## orthorhombic Ti-Nb-Ga compound TiNbGa<sub>2</sub> [Pmmm, orthorhombic], -2.25% isotropic strain within the (001) plane
SCAN results
average volume per atom: 15.3 Å3/atom

## cubic K-Mg-Nd-Hg compound KMgNdHg [F-43m, cubic]
PET-OMat-S (machine-learned potential) results
v<sub>L</sub> (polycrystal): 2.743 km s⁻¹
transverse wave speed c<sub>T</sub> in a polycrystalline solid: 1.448 km s⁻¹
Θ<sub>D</sub> (elastic): 153.1 K

## tetragonal ordered Sn<sub>0.25</sub>Si<sub>0.75</sub> [P-4m2, tetragonal]
PBEsol results
average volume per atom: 23.2 Å3/atom

## D022 TaNi<sub>3</sub>
TPSS results
average volume per atom: 12.1 Å3/atom
observed: volume 12.26 Å³/atom (diffraction)

## orthorhombic indium scandium nitride In<sub>5</sub>ScN<sub>6</sub> [Pmm2, orthorhombic], in the unit cell of In<sub>5</sub>AlN<sub>6</sub>
PBE results
remark: without LO-TO splitting
highest Γ-point phonon frequency: 619 1/cm

## rhombohedral ordered Hf<sub>0.8</sub>Zr<sub>0.2</sub>C [R-3m, rhombohedral], +2% isotropic strain within the (0001) plane
PBE results
lattice parameter a: 3.361 Å
cell parameter along the c axis: 39.92 Å
mass density: 11.04 g/cm³
mean distance to the closest neighbouring atom: 2.350 Å
d<sub>min</sub>(C–first shell): 2.346 Å
distance from carbon to the furthest atom in its first coordination sphere: 2.369 Å

## tetragonal ZrSiO<sub>4</sub> [I-4m2, tetragonal], in the unit cell of ZrTiO<sub>4</sub>
PBE results
mean distance to the closest neighbouring atom: 1.912 Å
mean Si-site bond distance (CN = 6): 1.926 Å

## C [Fd-3m]
LDA results
G<sub>H</sub>: 547.1 GPa
Young's modulus (Voigt–Reuss–Hill average): 1184 GPa
relative energy E<sub>rel</sub> vs. the R-3m (form 1) polymorph: -13.20 meV per atom
VRH Poisson's ratio: 0.082
Vickers hardness (empirical model): 82.61 GPa
observed: shear modulus 534.3 GPa (diamond, Brillouin scattering), Young's modulus 1000 GPa (diamond, 298 K), Poisson's ratio 0.07 (diamond, 298 K), Knoop hardness 7000 kgf/mm² (diamond, natural)